Simulation summary

In experiments on unstrained PbF2 (Fm-3m), the highest zone-centre phonon is 257 cm⁻¹ (300 K, Raman scattering). Calculations on orthorhombic PbF2 (+3.6% biaxial strain in the (001) plane) with PBEsol (remark: without LO-TO splitting) yield a highest optical phonon frequency at Γ of 341 cm^-1.
As measured, InSe (gamma (layered), R3m) has a highest zone-centre phonon of 227 cm⁻¹ (Raman). With PBEsol+D3, we obtain for monoclinic InSe (remark: without LO-TO splitting) a highest optical phonon frequency at Γ of 221 cm^-1.